Computed values

When Nb3MoC4 in R-3m is calculated with r2SCAN, the density of states within about 0.2 eV of the Fermi level is 0.391 states/eV per atom, the shear modulus (Hill average) is 207.4 GPa, the Young's modulus (Hill average) is 511.5 GPa, the elastic constant C11 is 581.8 GPa, the elastic constant C12 is 172.8 GPa and the elastic constant C13 is 204.3 GPa.
We ran BEEF-vdW on TiMo3 in Fm-3m (+3% biaxial strain in the (111) plane, other dimensions held) and found that its density of states within about 0.2 eV of the Fermi level is 0.899 states/eV per atom, its mean Fermi velocity is 5.076 10⁵ m/s, its energy relative to the unstrained cell is 36.89 meV/atom and its mean in-plane stress, positive in tension is 12.18 GPa.
We ran PBEsol on Fe3Pt in Pm-3n (spins 120° order) and found that its magnetic moment is 0.00 μB/atom. In experiments on Fe3Pt (Cu3Au (L1_2) type, ordered, Pm-3m), the saturation moment per atom is 2.2 μB (extrapolated to 0 K, magnetization).
We ran PBEsol on K3VTe4 in I-43m and found that its lowest optical phonon at the zone centre (negative if imaginary) is 45.27 cm⁻¹.
When PdIrSi2 in P4mm is calculated with r2SCAN, the density is 10.54 g/cm³, the mean distance to the nearest neighbour is 2.421 Å, the lattice constant a is 3.333 Å, the lattice constant c is 5.031 Å and the mean distance from the Ir site to its 10 nearest neighbours is 2.684 Å.
When Ir3Ga in Fm-3m is calculated with PET-OMat-S (machine-learned potential), the formation energy is 0.19 eV/atom.
When C12H12N2Te2 in P-1 (at 3 GPa) is calculated with HSE06+D3, the computed smallest direct gap is 1.984 eV.
We ran r2SCAN on CaP2S4 in I4/m (on the lattice of CaB2S4) and found that its density of states within about 0.2 eV of the Fermi level is 0.310 states/eV per atom.
We ran PBEsol on Sn2STe in P4/mmm and found that its formation energy is -0.28 eV/atom.
When LuScCu2O2Se2 in P4mm (-4.5% uniaxial strain along [110]) is calculated with mBJ, the onset of strong absorption (10 per μm) is 2.529 eV, the reflectance at 589 nm is 25.54 %, the refractive index at 589 nm is 3.043, the extinction coefficient at 589 nm is 0.001, the refractive index at 193 nm is 2.626 and the extinction coefficient at 193 nm is 1.830.
When Ti2TaMo5 in I4/mmm is calculated with LDA, the density of states within about 0.4 eV of the Fermi level is 1.052 states/eV per atom.
We ran r2SCAN on β-uranium disilicide in P6/mmm (+1% biaxial strain in the (10-10) plane) (remark: without LO-TO splitting) and found that its highest zone-center phonon is 467 cm-1.
We ran r²SCAN+rVV10 on Sn4PtS10 in C2/m and found that its hole mass (harmonic mean over directions) is 1.452 m_e.
When Ca2MgAg4In3 in P-4m2 is calculated with HSE06, the density of states within about 0.2 eV of the Fermi level is 0.469 states/eV per atom.
We ran rev-vdW-DF2 on In5BiS9 in Cm and found that its volume is 23.3 Å³/atom.
We ran r2SCAN on CsCuBr3 in I4/mmm and found that its elastic constant C11 is 35.21 GPa, its elastic constant C12 is 10.36 GPa, its elastic constant C13 is 7.56 GPa, its elastic constant C33 is 28.10 GPa and its elastic constant C44 is 10.48 GPa.
We ran r2SCAN on Mg3SSe2 in P3m1 and found that its electron effective mass is 0.24 m_e.
We ran PBEsol+SOC on Mn2CoFe3 in Cmmm and found that its density of states within about 0.2 eV of the Fermi level is 1.513 states/eV per atom, its largest spin moment on one atom is 1.044 μB and its largest orbital moment on one atom, in size is 0.033 μB.
When Ag2GeS3 in Cmc21 (+1.6% biaxial strain in the (100) plane) is calculated with HSE06, the computed smallest direct gap is 1.856 eV, the energy relative to the unstrained cell is 2.750 meV/atom and the mean in-plane stress, positive in tension is 1.265 GPa. Measurements on unstrained Ag2GeS3 (Cmc21) find a smallest direct gap of 2.13 eV (powder, UV-vis diffuse reflectance).
We ran PBEsol on C15 CaPt2 in Fd-3m and found that its density of states within about 0.2 eV of the Fermi level is 0.719 states/eV per atom.
We ran PET-OMat-S (machine-learned potential) on Mn3Co4Si in I4/mmm and found that its elastic constant C44 is 138.8 GPa, its Poisson's ratio (Hill average) is 0.293, its longitudinal speed of sound in a polycrystal is 6.658 km/s, its transverse speed of sound in a polycrystal is 3.600 km/s and its elastic Debye temperature is 532.2 K.
When pyrite-type PbO2 in Pa-3 is calculated with vdW-DF3-opt1, the bulk modulus is 152 GPa. Measurements on PbO2 (P42/mnm) find a bulk modulus of 170 GPa.
When Cs2AgBiBr6 in Fm-3m (-1.2% biaxial strain in the (001) plane) is calculated with PBEsol, the electron effective mass is 0.28 m_e.
We ran PBEsol+D3 on C28H14O6 in P2_1/c and found that its computed band gap is 0.41 eV.